1. LiGaTe2 [P3m1]: r2SCAN+rVV10 cell volume per atom 25.0 Å³ per atom
2. Sc$_4$ZrCu [No. 123]: r²SCAN cell volume per atom 22.1 Å³ per atom
3. NiCuAs [P4/nmm]: SevenNet-l3i5 (machine-learned potential) (remark: doubtful: it relaxed to a cell whose proportions differ from the given one's by over 8%) cell volume per atom 13.6 Å³ per atom
4. HfTaN [No. 129]: HSE06 cell volume per atom 14.1 Å³ per atom
5. CaGe [Cmcm]: MACE-MPA-0 (machine-learned potential) cell volume per atom 24.9 Å³ per atom
6. CsRbMgSe$_2$ [No. 119]: PBEsol cell volume per atom 36.3 Å³ per atom
7. HfZrHg2 [P4mm]: r²SCAN cell volume per atom 21.4 Å³ per atom
8. NaK$_2$Cl$_3$ [No. 139]: r²SCAN cell volume per atom 28.4 Å³ per atom
9. SrRuCdH$_6$ [No. 160]: PBEsol cell volume per atom 10.7 Å³ per atom
10. Sn2Si7C [R3m]: PBEsol cell volume per atom 20.4 Å³ per atom
11. Tl$_2$HgSiSe$_4$ [No. 121], ε$_{biax}$ = +1.5% in the (100) plane: r²SCAN cell volume per atom 28.2 Å³ per atom
12. NiSnSb [No. 216]: SCAN cell volume per atom 20.6 Å³ per atom
13. SbAsTe$_2$Se [No. 8]: r2SCAN+D3(BJ) cell volume per atom 29.8 Å³ per atom
14. PbSn$_3$Te$_4$ [No. 65]: PET-OMat-S (machine-learned potential) cell volume per atom 33.6 Å³ per atom
15. ScMgAlO4 [R3m]: rigid-ion Morse (force field) cell volume per atom 10.8 Å³ per atom
16. Ga$_2$Al$_4$P$_3$Bi$_3$ [No. 115]: SOGGA cell volume per atom 25.2 Å³ per atom
17. BaSrLaRuO$_6$ [No. 146], +1.5% [11$\bar{2}$0] uniaxial strain: MACE-MPA-0 (machine-learned potential) (remark: not the ground state) cell volume per atom 15.7 Å³ per atom
18. PdPt$_2$TeS$_5$ [No. 8]: SCAN+rVV10 cell volume per atom 19.6 Å³ per atom
19. Hf$_3$C$_2$N [No. 164]: optB86b-vdW cell volume per atom 12.1 Å³ per atom
20. CaLaPdAg [No. 216]: MACE-MPA-0 (machine-learned potential) cell volume per atom 25.3 Å³ per atom
21. LaAgGa$_6$ [No. 123]: PBEsol cell volume per atom 19.3 Å³ per atom
22. zirconium germanate [No. 141]: PET-MAD-S 1.6 (machine-learned potential) cell volume per atom 11.8 Å³ per atom [experiment: ZrGeO4 (I41/a): volume 10.41 Å³/atom (diffraction)]
23. K$_2$AcLaTe$_4$ [No. 10]: r²SCAN cell volume per atom 40.5 Å³ per atom
24. MgCd$_4$Se$_5$ [No. 119]: BEEF-vdW cell volume per atom 29.8 Å³ per atom
25. MgZnS$_2$ [No. 156], under 8 GPa pressure: mBEEF cell volume per atom 19.3 Å³ per atom
26. strontium aluminate [No. 5]: r²SCAN cell volume per atom 13.8 Å³ per atom [experiment: SrAl2O4 (P21): volume 13.71 Å³/atom (diffraction)]
27. HfV3N2 [Amm2]: r²SCAN cell volume per atom 11.7 Å³ per atom
28. Ba$_2$MgInZn$_2$Ga$_4$ [No. 21], ε$_{biax}$ = -0.5% in the (001) plane: r2SCAN+rVV10+SOC cell volume per atom 23.1 Å³ per atom
29. platinum digermanide [No. 225]: SCAN cell volume per atom 17.5 Å³ per atom [experiment: PtGe2 (Pnnm): volume 17.39 Å³/atom (diffraction)]
30. In$_2$BiSbS$_4$ [No. 10]: HSE06 cell volume per atom 26.0 Å³ per atom
31. cobalt monosilicide [No. 12]: PBEsol cell volume per atom 10.6 Å³ per atom
32. MgCdS$_2$ [No. 160], +1% [0001] uniaxial strain: PBEsol cell volume per atom 23.7 Å³ per atom